Simulation summary

Q: What does TPSS give for Zr2Br7Cl (P1)?
A: The calculated band gap is 2.90 eV.

Task: estimate the B3LYP result for Ge2N2O (#36).
Answer: calculated band gap 4.60 eV

Experiment gives bulk Sb2S3 (Pnma) a band gap of 1.7 eV (0 K).
Q: What does PBE give for a sheet of Sb2S3 (R-3m) (1 layer)?
A: The calculated band gap is 0.77 eV.

In the lab, bulk ZnS (F-43m) shows a band gap of 3.7 eV (295 K, optical transmission).
Q: What does HSE06+D3(BJ) give for the (110) surface plane of zincblende ZnS (9.5 Å thick film)?
A: The calculated band gap is 3.66 eV.

In experiments on bulk NbS2 (phase not stated), the band gap is 0 eV (a metal, no gap).
Task: estimate the PBEsol result for a two-dimensional crystal of NbS2 (#166) (3 layers thick).
Answer: calculated band gap 0.00 eV

Experiment gives SrS (Fm-3m) a band gap of 4.3 eV (rock salt, indirect).
Q: What does GW (G0W0@PBE) give for B1 SrS?
A: The calculated band gap is 3.91 eV.

Q: What does r2SCAN0 give for MgCdZn2O4 (#38)?
A: The calculated band gap is 3.26 eV.

Q: What does PBEsol give for the (001) surface plane of Ni2AuSn (#63) (6.5 Å thick film)?
A: The calculated band gap is 0.00 eV.

Task: estimate the r2SCAN result for GeSiO4 (Cmmm).
Answer: calculated band gap 3.34 eV

Q: What does PBE give for a (11-20) film of AlBN2 (about 7 Å thick)?
A: The calculated band gap is 2.44 eV.

Q: What does HSE06@PBE give for RbLiO (P63/mmc)?
A: The calculated band gap is 4.32 eV.

Q: What does PBE0@PBE give for the (100) surface of InAlO3 (C2/m) (18.9 Å film)?
A: The calculated band gap is 4.86 eV.

Q: What does PBE give for SiGeN2O (P21)?
A: The calculated band gap is 3.61 eV.

Q: What does PBE give for HgMg2SeTe2 (#44)?
A: The calculated band gap is 1.08 eV.

Task: estimate the HSE06@PBE result for the (010) surface of Ga5AlP6 (Cm) (5.8 Å film).
Answer: calculated band gap 1.02 eV

Task: estimate the PBEsol result for ordered Ta2Se0.5S0.5 (#99).
Answer: calculated band gap 0.00 eV